DFT results

According to HSE, a S_Si center in magnesium silicide [No. 225] (1 in 16) (remark: doubtful: the moment doesn't fit the electron count, so bands are partly filled on this k-mesh) has a calculated widest gap near the Fermi level of 0.324 eV, a calculated gap between filled and empty levels of 0.000 eV, a net spin moment of the cell of 0.500 μB and a largest spin moment on one atom of 0.005 μB. Experiment gives undoped Mg2Si (Fm-3m) a band gap of 0.77 eV (extrapolated to 0 K).

According to HSE, the (110) surface of GdPtSi [I41md] (4.3 Å film) has a density of states within about 0.2 eV of the Fermi level of 0.508 states/eV per atom, a spin polarisation near the Fermi level of 56.75 % and a largest spin moment on one atom of 7.192 μB.

At the GGA-PBEsol level, the (001) surface of Ag2S [P212121] (7.1 Å film) shows an electron affinity of 4.67 eV. In experiments on Ag2S (P21/c), the electron affinity is 3.66 eV.

According to GGA-PBEsol, the (10-11) face of lead hafnate [No. 148] (13.9 Å film) has an electron affinity of 2.75 eV.

At the r²SCAN level, a Sc_i× center in Sc6InS4 [No. 11] (44-atom cell) shows a density of states within about 0.4 eV of the Fermi level of 0.579 states/eV per atom.

At the GGA-PBEsol level, the (110) face of Y2CoZn [No. 123] (4.8 Å film) shows a largest spin moment on one atom of 0.000 μB.

At the MS-B86bl level, Nb2PtNi [No. 139] shows a density of states within about 0.4 eV of the Fermi level of 0.717 states/eV per atom.

According to SOGGA, the (001) face of Zn2WO4 [No. 15] (4.3 Å film) (remark: doubtful: the cells may differ in a second way, such as a distortion that only some of them made, so their differences needn't come from the stated change) has an electron affinity of 4.14 eV.

According to GGA-PBEsol, a neutral As vacancy (site 1 of 2) in In2Al3As4Sb [I-4m2] (30-atom cell, from the pure elements) has a formation energy of 2.97 eV.

According to GGA-PBEsol, Nb3Ir4Zn [No. 123] has a lowest optical phonon at the zone centre (negative if imaginary) of 62.81 cm⁻¹.

At the r²SCAN level, InGaSb2 [No. 123] shows a density of 6.809 g/cm³, a mean distance to the nearest neighbour of 2.964 Å, a mean distance from In to its 6 nearest neighbours of 2.966 Å and a mean distance from Ga to its 6 nearest neighbours of 2.966 Å.

At the r²SCAN level, TaNb3Ru2 [No. 38] shows an elastic Debye temperature of 324.7 K.

According to v2-sregTM, TiNi2Al5 [No. 139] has a density of states within about 0.4 eV of the Fermi level of 0.324 states/eV per atom.

At the MACE-MPA-0 (machine-learned potential) level, a V_Te× center (site 3 of 4) in NbW3Se4Te4 [No. 156] (36-atom cell, from the pure elements) (remark: doubtful: it includes the strain energy of another functional's geometry) shows a formation energy of 1.76 eV.

According to PET-MAD-S 1.6 (machine-learned potential), Zr3TiV6Ir2 [No. 160] has a shear modulus (Hill average) of 54.06 GPa, a Young's modulus (Hill average) of 144.2 GPa, a highest zone-centre vibration of the computed cell of 317.4 cm⁻¹, an energy of mixing from Zr2V3Ir and Ti2V3Ir in the R-3m structure of 6.106 meV/atom, a Poisson's ratio (Hill average) of 0.334 and a longitudinal speed of sound in a polycrystal of 5.026 km/s.

At the PET-OMat-S (machine-learned potential) level, La2InGa [No. 225] shows a shear modulus (Hill average) of 18.73 GPa, a Young's modulus (Hill average) of 49.80 GPa, an elastic constant C11 of 59.42 GPa, an elastic constant C12 of 43.18 GPa, an elastic constant C44 of 32.43 GPa and a Poisson's ratio (Hill average) of 0.329.

At the r²SCAN level, an In_Si center in Hf2ZrSiC4 [No. 156] (1 in 4) shows a substitution energy of 1.46 eV.

According to r²SCAN, the (11-20) surface of FePt3Ni3 [R3m] (5.3 Å film) has a mean distance to the nearest neighbour of 2.440 Å, a distance between the film's outermost nuclei of 4.077 Å and a shortest distance between two atoms of 2.351 Å.

According to r²SCAN+rVV10, a Pb_Cr center in Zn2CrAl3O8 [No. 166] (1 in 4) has a calculated gap between filled and empty levels of 0.323 eV.

At the rev-vdW-DF2 level, S [C2/c] shows a mean electron effective mass of 0.39 m_e.

According to vdW-DF3-opt1, a Cs_Ba center in Li2BaCaP2 [No. 164] (1 in 4) has a calculated widest gap near the Fermi level of 0.747 eV and a calculated gap between filled and empty levels of 0.000 eV.

At the HSE level, ScAgW2O8 [I-4m2] shows a lattice constant a of 7.257 Å, a lattice constant c of 6.360 Å, a density of 6.429 g/cm³, a mean distance to the nearest neighbour of 1.863 Å and a mean distance from W to its 4 nearest neighbours of 1.781 Å.

According to r²SCAN, PdSbF6 [No. 225] has a lattice constant a of 8.443 Å.

According to vdW-DF3-opt2, the (010) surface of InGa2N2As [Imm2] (3.6 Å film) has a work function of 3.79 eV.